B3PW91 run on HgGa4Sb4Te (space group R3m) finished: computed Eg^dir = 0.681 eV
HSE run on ordered AlP0.2As0.8 (space group R3m) finished: computed Eg^dir = 2.879 eV
r2SCAN0 run on Ga4AlBAs6 (space group P3m1) finished: computed Eg^dir = 1.452 eV
DD-PBE0 run on Hg2AsI2 (space group P-1) finished: computed Eg^dir = 2.447 eV
HSE run on Cd5S3Se2 (space group I-4m2), +2% uniaxial strain along [001], other dimensions held finished: computed Eg^dir = 1.665 eV, total energy per atom referenced to zero strain = 2.270 meV atom⁻¹, uniaxial stress (+ tensile, − compressive) = 1.347 GPa
sX-LDA run on M'-YTaO4 (space group P2/c), +4.5% shear strain between [010] and [100] finished: computed Eg^dir = 5.709 eV; vs measured: unstrained YTaO4 (C2/c): optical gap = 5.0 eV (single crystal, absorption edge from Tauc plots of polarized transmittance)
PBEsol+SOC run on ordered In0.25Al0.75Sb (space group P3m1) finished: computed Eg^dir = 0.332 eV
HSEsol run on InAl3Sb2As2 (space group R3m) finished: computed Eg^dir = 0.942 eV, harmonic mean of the directional hole effective masses = 0.185 mₑ
HISS run on SrCa2In2As4 (space group C2/m) finished: computed Eg^dir = 1.444 eV
DD-RSH-CAM run on InAlTe3 (space group P21/m), +2.4% shear strain between [010] and [001] finished: computed Eg^dir = 1.493 eV
GGA-PBEsol run on magnesium lead oxide (Mg6PbO8) (space group Fm-3m) finished: computed Eg^dir = 2.309 eV
r2SCAN50 run on YScGe2O7 (space group C2) finished: computed Eg^dir = 9.415 eV
DD-r2SCANH run on scheelite-type ZrGeO4 finished: computed Eg^dir = 6.842 eV
HSE06+D3(BJ) run on indium sulfide (InS) (space group P-6m2), at the lattice parameters of InSe finished: computed Eg^dir = 1.299 eV; vs measured: unstrained InS (β, orthorhombic): smallest direct gap = 2.58 eV
HISS+SOC run on magnesium mercury zinc selenide (MgHg2ZnSe4) (space group R3m) finished: computed Eg^dir = 1.184 eV
r²SCAN run on CaAlAsO (space group P63mc) finished: computed Eg^dir = 2.963 eV
r2SCAN+SOC run on SrInS2Cl (space group C2/m), at the lattice parameters of SrBiS2Cl finished: computed Eg^dir = 1.748 eV
DD-RSH-CAM run on powellite (CaMoO4) finished: computed Eg^dir = 6.468 eV; vs measured: band gap = 4.5 eV (tetragonal scheelite, single crystal, optical absorption)
HSE run on potassium lithium thorium oxide (K2Li2ThO4) (space group C2/m), -1.5% (001) biaxial strain finished: computed Eg^dir = 4.749 eV
rSCAN run on Ga2AlP2As (space group Imm2), ε_biax = +3% in the (010) plane, all other strains zero finished: computed Eg^dir = 1.655 eV
mTASK run on Al3PSb2 (space group P3m1), uniaxially strained by -0.8% along [0001] finished: computed Eg^dir = 1.819 eV
HSE run on barium calcium telluride (Ba2CaTe3) (space group P-3m1) finished: computed Eg^dir = 2.876 eV
HSE run on Ba4ZnCdAs4 (space group Cm) finished: computed Eg^dir = 1.056 eV
HSE12s run on KAlC2O6 (space group R-3) finished: computed Eg^dir = 7.638 eV